brownmillerite Sr2In2O5 (space group Ima2); r2SCANh; volume 15.5 Å3/atom; vs measured: volume = 15.46 Å³/atom (diffraction)
Hf2Ti3Si4 (space group P2_1/c), (11-3) slab; r2SCAN meta-GGA; WF 3.89 eV
Ti2Si (space group I4/mcm), (211) surface; DFT (PBEsol); WF 4.25 eV
BaAgIn4 (space group Cmcm); r2SCAN meta-GGA; calculated band gap 0.00 eV
ScMgAl2 (space group P4/mmm), F in an interstitial position (F_{i}); r2SCAN meta-GGA; binding energy of a single interstitial F atom 2.87 eV; partial atomic volume of a single added F atom 12.0 Å^3; ΔM_tot of the cell on adding one F atom 0.00 μB
A15 W3Si (space group Pm-3n), (110) slab; r2SCAN meta-GGA; WF 4.59 eV
Fe3Ir8 (space group C2/m); r2SCAN meta-GGA; net spin moment 0.29 μ_B/atom
Zr2SnO2 (space group I4/mmm); HSE06 hybrid DFT; calculated band gap 0.00 eV
Al4C2SeS (space group I-4); the study of doping limits (r2SCAN, against HSE06's band edges); n-type doping limit below the CBM -0.85 eV; p-type doping limit relative to the valence band maximum 1.14 eV; larger of the n-type and p-type doping limits 1.14 eV
ilmenite-type MgSnO3 (space group R-3), Mn on Sn's site; the study of a defect (r2SCAN, against HSE06's band edges); ΔH_f of the defect at E_F = E_VBM + E_g/2 in its most favorable growth limit 0.40 eV
InSb3Se6 (space group P2_1/m); HSE06 hybrid DFT; calculated smallest direct band-gap energy E_g,dir 0.67 eV; calculated energy gap including spin-orbit interaction 0.63 eV
ZnTi3N2 (space group P6_3/mmc), (0001) slab, slab: large; RPBE; E_ad of O using RPBE -2.755 eV
Ba7La16Cu4MgPt4O40 (space group P1); r2SCAN+U (remark: the magnetic order is undecided); net spin moment 0.06 μ_B/atom
Cs3Sr2Cl7 (space group I4/mmm); an estimate of Ce³⁺'s light (r2SCAN+U ΔSCF and a learned potential's force constants, scaled to measurement) (remark: in a strongly distorted host); estimated Ce³⁺ 5d→4f emission energy 3.43 eV
Cu2ZnGeTe3Se (space group Cm); HSE06+D3; calculated band gap 0.51 eV
TiSn15Te16 (space group Im-3m), (13-41) slab; r2SCAN+rVV10; specific surface energy 0.39 J m⁻²
Co3Be5 (space group Cmmm), (221) slab, no spin; r2SCAN meta-GGA; specific surface energy 2.77 J m⁻²
HfTa2C3 (space group Immm), (010) slab; RPBE; ΔE_ads(CO) at the RPBE level -0.58 eV
Pt5In (space group Cmmm); BEEF-vdW; ΔE_f -0.24 eV per atom
CrIr3 (space group Pm-3m); r2SCAN meta-GGA; volume 13.8 Å3/atom
Ta3GeN (space group Cmcm), (130) slab; r2SCAN meta-GGA (remark: on (130), next to Ta); kinetic barrier to dissociation of surface-bound NH3 with the r2SCAN meta-GGA 1.09 eV; final-state energy for NH3 dissociation onto adjacent sites (r2SCAN) -1.28 eV; r2SCAN transition-state energy for NH3 dissociation -0.012 eV
V5Co (space group Cmmm); r2SCAN meta-GGA; volume 12.7 Å3/atom
K2TlGdI6 (space group C2); an estimate of Ce³⁺'s light (r2SCAN+U ΔSCF and a learned potential's force constants, scaled to measurement); estimated Ce³⁺ 5d→4f emission energy 3.15 eV
Zn16Ti7SnO32 (space group C2/m), (001) slab; r2SCAN meta-GGA; specific surface energy 1.17 J m⁻²